First-principles data

[r²SCAN] CeN2 (C2/c, #15): volume per atom = 13.4 Å³ per atom
[r²SCAN] O5SiW (P4/n, #85): volume per atom = 12.0 Å³ per atom
[r2SCAN+D4] O11V2W2 (P-1, #2): volume per atom = 12.8 Å³ per atom
[r2SCAN+rVV10] As4CsPd6Rh4Zn4 (P4/mmm, #123): volume per atom = 17.1 Å³ per atom
[HSE06] Zn4NiS5 (I-4): volume per atom = 19.7 Å³ per atom
[r2SCAN+rVV10] In23MoAs7Te24Se (Cm): volume per atom = 33.5 Å³ per atom
[r²SCAN] CsGaS2-mC16: volume per atom = 31.6 Å³ per atom; vs measured: volume = 30.83 Å³/atom (diffraction)
[rev-vdW-DF2] In4N2O11 (P2/c, #13): volume per atom = 13.3 Å³ per atom